Computed values

compound  symmetry  case  functional  remark  result  experiment
SrCaFePbO6  F-43m  -  LDA+U  -  magnetic moment 0.40 μ_B/atom  -
Sc2AsTe  P63/mmc  -  MACE-MPA-0 (machine-learned potential)  -  K0 71 GPa  -
Ti2NbSb  Ama2  -2.25% biaxial strain in the (001) plane, other dimensions held  WC  -  near-Fermi-level density of states (DOS, window half-width ≈ 0.2 eV) 1.315 states/eV per atom  -
Cs2Cu2HfTe4  C222  -  DFT-PBEsol  -  cell volume per atom 32.5 Å3/atom  -
VNi5Cu2 intermetallic  I4/mmm  -  PBEsol+SOC  -  near-Fermi-level density of states (DOS, window half-width ≈ 0.2 eV) 0.713 states/eV per atom  -
Ge3NbO8  Cmmm  -  PBEsol+DMFT  -  largest persistent d-electron local moment in the paramagnet 0.197 μ_B; maximum short-time (τ = 0) d-shell moment 1.428 μ_B; mass enhancement factor 1.157  -
Au2NiIn  I4/mmm  -  DFT-HSE06  -  elastic stiffness coefficient c13 134.1 GPa; elastic stiffness coefficient c33 150.3 GPa; elastic stiffness coefficient c44 39.19 GPa; Poisson's ratio νH in the Hill approximation 0.426; longitudinal sound velocity vl (polycrystalline) 3.425 km s⁻¹; polycrystalline shear wave velocity 1.232 km s⁻¹  -
MgMnRhPt intermetallic  F-43m  -  HSEsol  -  lowest Γ-point phonon frequency excluding acoustic modes (imaginary reported as negative) 154.3 1/cm  -
ordered Cd0.875Zn0.125S0.75Se0.25  P3m1  -  DFT-r2SCAN  -  cell volume per atom 25.5 Å3/atom  -
SnSiC3  R3m  -  r2SCAN+rVV10  -  near-Fermi-level density of states (DOS, window half-width ≈ 0.2 eV) 0.125 states/eV per atom  -
Hf3TiS8  -  sheet, +3% biaxial strain in its plane  DFT (LDA)  -  theoretical direct band gap 0.792 eV  -
ZrGeO4  P2_1/c  -  DFT-r2SCAN  -  theoretical direct band gap 3.167 eV  -
Sc5HfMn4 intermetallic  P4/mmm  -  r2SCAN+rVV10  -  heat of formation -0.04 eV per atom  -
NiAs-type ScTe  -  [11-20] axis strained uniaxially by -0.8%  DFT-r2SCAN  -  cell volume per atom 25.7 Å3/atom  -
rutile-type PdF2  -  relaxed from the rutile structure  DFT-r2SCAN  doubtful  lattice parameter c 3.571 angstrom  a = 4.93, c = 3.38 Å (rutile)
U3RuRh2Sn3 intermetallic  P-6  +1.5% equibiaxial strain in (0001)  optB88-vdW  -  near-Fermi-level density of states (DOS, window half-width ≈ 0.2 eV) 1.619 states/eV per atom; spin polarization near EF 85.21 %; max. atomic spin moment ms 1.882 μ_B  -
La3PtPd8  R-3m  -  PET-OMAD-S (machine-learned potential)  -  K0 127 GPa  -
ordered Hf0.5Zr0.5WC2  P2/m  -  PET-OMAD-S (machine-learned potential)  -  cell volume per atom 11.2 Å3/atom  -
MoN  P63/mmc  -  MACE-MPA-0 (machine-learned potential)  -  cell volume per atom 9.9 Å3/atom  MoN (P63mc): volume = 10.01 Å³/atom (diffraction)
wurtzite-derived Zn2PN3  -  [100] axis strained uniaxially by +2.4%  DFT-PBEsol  -  CBM effective mass 0.32 m0  -
Ta4Ge3P  R-3m  -  DFT-PBEsol  -  near-Fermi-level density of states (DOS, window half-width ≈ 0.2 eV) 0.374 states/eV per atom  -
GdI3 (gadolinium iodide)  -  two-dimensional structure  DFT-HSE06  -  CBM effective mass 0.61 m0  -
Zn4GeSTe4  I4mm  -  DFT-r2SCAN  -  cell volume per atom 23.9 Å3/atom  -
Ti  Fm-3m  -  MACE-MPA-0 (machine-learned potential)  -  elastic stiffness coefficient c11 122.5 GPa; elastic stiffness coefficient c12 128.2 GPa; elastic stiffness coefficient c44 68.64 GPa  -